Calculated properties

* LaNiH8 (P63/mmc): DFT (r2SCAN) V/N 7.2 Å^3/atom
* RbKTlGa₂ (I4/mmm): DFT (r2SCAN) V/N 31.2 Å^3/atom
* Ac₂O₂(CN₂) (Cmce): DFT (PBE) V/N 16.5 Å^3/atom
* GdBi₃O₆ (P2/c): DFT (r2SCAN) V/N 17.6 Å^3/atom
* Be₂(SO₄)F₂ (C2): DFT (r2SCAN) V/N 10.6 Å^3/atom
* K₄Au₇Ge₂ (R3̄m): DFT (PBE) V/N 27.5 Å^3/atom [expt.: volume = 25.47 Å³/atom (diffraction)]
* Y2Rh3PtSi4 (P4/nmm): DFT (r2SCAN) V/N 16.5 Å^3/atom
* Sc₃CNCl₂ (P2/m): r²SCAN+rVV10 V/N 15.9 Å^3/atom
* Cs₂Os₂Mo₆O₂₇ (P3̄): r²SCAN+U V/N 20.0 Å^3/atom
* La₂AlSi₂ (Cmcm): DFT (r2SCAN) V/N 24.4 Å^3/atom
* monoclinic potassium hexafluoroyttrate: DFT (PBE) V/N 19.5 Å^3/atom
* Nb₅ReRu₄ (R3̄m): DFT (PBE) V/N 16.1 Å^3/atom
* K₂CuAuCl₆ (P2₁/c): r²SCAN+rVV10 V/N 25.0 Å^3/atom
* bismuth oxysulphide (Bi₂O₂S) (Pnma): r²SCAN+rVV10 V/N 17.6 Å^3/atom
* Li2NiCoO4 (Imma): r²SCAN+U V/N 8.1 Å^3/atom
* Mn₄Al₄C (I4/mmm): DFT (PBE) V/N 12.2 Å^3/atom